First-principles data

the (001) FePd3Cu surface [No. 63] (3.9-Å-thick slab) was studied in DFT-HSE06, where its calculated energy band gap equals 0.0 eV. the (101) Ta5Rh4Pd surface [No. 123] (8.4-Å-thick slab) was studied in DFT-HSE06, where its calculated energy band gap equals 0.0 eV. Within DFT-HSE06, the (100) Rh5Cu surface [No. 12] (11.9-Å-thick slab) is found to have a calculated energy band gap of 0.0 eV. Within DFT-HSE06, a (010) slab of Sr3PdCu (roughly 8 angstroms thick, using the ordered phase's crystallographic axes, outermost strontium atoms replaced by barium) is found to have a calculated energy band gap of 0.0 eV. Within HSEsol, the (10-10) Ca2MgAg3 surface [No. 164] (13.0-Å-thick slab) is found to have a calculated energy band gap of 0.0 eV. LaYPS [R3m] was studied in DFT-PBEsol, where its calculated energy band gap equals 0.0 eV. Within DFT-r2SCAN, the (111) body-centered cubic vanadium surface (12.0-Å-thick slab) is found to have a calculated energy band gap of 0.0 eV. When bulk V (Im-3m) is measured, the band gap is 0 eV (a metal, no gap). A (101) film of NbRh (about 11 Å thick, with Zr for the outermost Nb) was studied in DFT-r2SCAN, where its calculated energy band gap equals 0.0 eV. Mg5STe4 [I-4m2] was studied in DFT-HSE06, where its calculated energy band gap equals 3.0 eV. the (010) HfTi4N5 surface [No. 71] (4.3-Å-thick slab) was studied in DFT-r2SCAN, where its calculated energy band gap equals 0.0 eV. Within HISS+SOC, a (111) slab of cubic potassium hexabromoiridate(IV) (11.7-Å-thick slab) is found to have a calculated energy band gap of 0.0 eV. The (001) surface of Zr2InN [Cmcm] (4.6 Å film) was studied in DFT-HSE06, where its calculated energy band gap equals 0.0 eV. the (10-10) Yb3AuIn3Ge2 surface [No. 189] (18.9-Å-thick slab) was studied in DFT-PBEsol, where its calculated energy band gap equals 0.0 eV. As measured, bulk Yb3AuIn3Ge2 (P-62m) has a band gap of 0 eV (metallic, no gap). Within DFT (LDA), KBr3 (potassium tribromide) [No. 2] is found to have a calculated energy band gap of 1.3 eV. AlB2-type tungsten diboride was studied in DFT-HSE06, where its calculated energy band gap equals 0.0 eV. In experiments on WB2 (P63/mmc), the band gap is 0 eV (metallic, no gap). Within DFT-HSE06, Al2PSb [No. 43] is found to have a calculated energy band gap of 1.8 eV. Within DFT-HSE06, the (100) Ti2Se surface [No. 12] (13.7-Å-thick slab) is found to have a calculated energy band gap of 0.0 eV. NaCaNi4In4 [No. 2] was studied in DFT-HSE06, where its calculated energy band gap equals 0.0 eV. Within DFT-HSE06, the (110) Ti5Pd3 surface [No. 123] (6.1-Å-thick slab) is found to have a calculated energy band gap of 0.0 eV. Within DFT-HSE06, the (110) RuNi4 surface [No. 87] (4.0-Å-thick slab) is found to have a calculated energy band gap of 0.0 eV. the (010) YWN3 surface [No. 12] (7.1-Å-thick slab) was studied in DFT-r2SCAN, where its calculated energy band gap equals 1.3 eV. Within r²SCAN+SOC, the (101) Zr4CuAs surface [No. 124] (8.3-Å-thick slab) is found to have a calculated energy band gap of 0.0 eV. Within HSE12s, NaAgTa2N4 [No. 82] is found to have a calculated energy band gap of 3.0 eV. The (010) surface of Ca3Ag2Ge4 [C2/m] (8.7 Å film) was studied in DFT-HSE06, where its calculated energy band gap equals 0.0 eV. the (10-10) CsNiI3 surface [No. 194] (13.7-Å-thick slab) was studied in DFT-HSE06 (remark: not the ground state), where its calculated energy band gap equals 2.5 eV. As measured, bulk CsNiI3 (P63/mmc) has an optical gap of 1.47 eV (powder, diffuse reflectance). Ti4FeRh [No. 123] was studied in DFT-r2SCAN, where its calculated energy band gap equals 0.0 eV. Within DFT-HSE06, the (010) Cs3IrF6 surface [No. 12] (6.4-Å-thick slab) is found to have a calculated energy band gap of 3.1 eV. Within DFT (LDA), a 2D sheet of In2S3 (indium(III) sulfide) [No. 8] (2 ML) is found to have a calculated energy band gap of 1.2 eV. As measured, bulk In2S3 (β, I41/amd) has a band gap of 2.0 eV. Within HISS, the (001) scheelite-type scandium vanadate surface (5.3-Å-thick slab) is found to have a calculated energy band gap of 5.5 eV. When bulk ScVO4 (I41/amd) is measured, the optical gap is 3.49 eV (77 K, lowest band of the luminescence excitation spectrum). GdZn2Al2 [No. 69] was studied in DFT-HSE06, where its calculated energy band gap equals 0.0 eV. the (110) Ta3Nb4 surface [No. 139] (11.6-Å-thick slab) was studied in DFT-r2SCAN, where its calculated energy band gap equals 0.0 eV. the (100) NiAuSn3 surface [No. 14] (13.1-Å-thick slab) was studied in DFT-HSE06, where its calculated energy band gap equals 0.0 eV.